DFT results

We ran PBEsol on YF3 (Pm-3m) and found that its maximum zone-centre vibrational frequency of the computational cell is 589.6 1/cm.
When the (110) surface of Sc5SiS4 (I4/m) (17.5 Å film) is calculated with LDA (remark: doubtful: it includes the strain energy of another functional's geometry), the E_surf is 1.1 J/m2.
We ran HSE06 on substitutional Si on the Ge site (Si_Ge) in Sr₂AlGeAs (P1̄) (1 in 6) and found that its cell parameter a is 4.278 Å, its lattice parameter b is 7.679 Å, its lattice constant c is 9.466 Å, its doped-site bond distance d_avg, averaged over the 2 nearest neighbours is 2.503 Å and its ΔV/V (per-atom volumes) is -0.197 %.
We ran sX-LDA on a freestanding sheet of C₃NH₅Br and found that its electron affinity χ is 2.7 eV.
We ran r²SCAN on the (110) face of Ti₂TaBi (P4/mmm) (7.4 Å film) and found that its calculated energy band gap is 0.0 eV.
We ran PBEsol+D3 on the (100) face of AuGa (Pnma) (9.1 Å film) (remark: doubtful) and found that its density of states N(E) averaged over approximately E_F ± 0.2 eV is 0.338 states/eV per atom.
When V₇Rh (I4/mmm) is calculated with rMS-RPBEl (remark: doubtful: it includes the strain energy of another functional's geometry), the formation enthalpy is -0.2 eV/atom.
When rock-salt zinc(II) oxide (Fm3̄m) is calculated with r²SCAN, the cell parameter a is 4.268 Å. In experiments on it, a = 4.28 Å (powder, energy-dispersive synchrotron X-ray diffraction).
We ran HSE06 on Cs₄MgAs₂ (R3̄m) and found that its cell parameter a is 6.394 Å, its lattice constant c is 29.18 Å, its density is 3.403 g/cm^3, its mean nearest-neighbor separation is 3.176 Å and its avg. NN distance (As) is 2.460 Å.
When substitutional Zr on the Al site (Zr_Al) in triiron aluminide (Fm3̄m) (1 in 8) is calculated with r²SCAN, the cell parameter a is 5.836 Å, the doped-site bond distance d_avg, averaged over the 8 nearest neighbours is 2.575 Å and the ΔV/V (per-atom volumes) is 2.632 %.
We ran SOGGA on the (100) face of LaRh₂Si₂N (I4/mmm) (4.0 Å film) (remark: doubtful: it includes the strain energy of another functional's geometry) and found that its E_surf is 1.8 J/m2.
We ran r2SCAN+SOC on the (010) face of CdSiN₂ (Pna2₁) (6.7 Å film) and found that its IP is 5.7 eV.
When the (100) face of Cd₂Zn₃S₃Se₂ (Imm2) (6.0 Å film) is calculated with PBEsol, the electron affinity χ is 3.9 eV.
When the (001) surface of SbVO4 (P21/c) (7.7 Å film) is calculated with HISS (remark: not the ground state; doubtful: it includes the strain energy of another functional's geometry), the E_surf is 2.1 J/m2.
When the (110) face of NbWMo (I4mm) (11.2 Å film) is calculated with PBEsol (remark: doubtful), the density of states N(E) averaged over approximately E_F ± 0.2 eV is 0.663 states/eV per atom.
When α′-Ag₃In is calculated with r²SCAN, the cell parameter a is 4.185 Å. In experiments on it, a = 4.144 Å (diffraction).
When neutral Mn on the Cl site (Mn_Cl) (site 2 of 2) in Na₂PbMnCl₆ (R3) (30-atom cell) is calculated with r2SCAN+rVV10 (remark: doubtful), the calculated largest eigenvalue gap in the neighborhood of the Fermi level is 0.973 eV.
When the neutral Se vacancy (V_Se) (4-fold site) in a sheet of YHSe₂ (32-atom cell) is calculated with r²SCAN, the vertical height h between the lowest and highest atoms is 6.871 Å, the average outward displacement of the defect's nearest neighbors is -0.023 Å and the maximum host-atom displacement is 0.391 Å.
We ran PBEsol on the (112̄0) face of DyCd₂ (P6/mmm) (9.9 Å film) (remark: doubtful) and found that its density of states N(E) averaged over approximately E_F ± 0.2 eV is 2.685 states/eV per atom.
When a (112̄0)-oriented film of TaCo₂NiSi₅ (about 8 Å thick (on the ordered crystal's own axes)) is calculated with r²SCAN, the density of states N(E) averaged over approximately E_F ± 0.2 eV is 0.444 states/eV per atom.
We ran LAK on neutral interstitial As (Asᵢ) in FeZrAs₂ (P4/nmm) (32-atom cell, from the pure elements) (remark: doubtful: it includes the strain energy of another functional's geometry) and found that its formation energy is 5.7 eV.
When NbVB (I4/mmm) is calculated with PBEsol, the density of states N(E) averaged over approximately E_F ± 0.2 eV is 0.461 states/eV per atom.
We ran PBEsol on Ag₄Al₅ (C2/m) and found that its density of states N(E) averaged over approximately E_F ± 0.4 eV is 0.324 states/eV per atom.
We ran r²SCAN on the neutral O vacancy (V_O) (next to 1 Bi and 1 Sc) in ScBiO₃ (P1̄) (30-atom cell, from the pure elements) and found that its formation energy is 3.7 eV.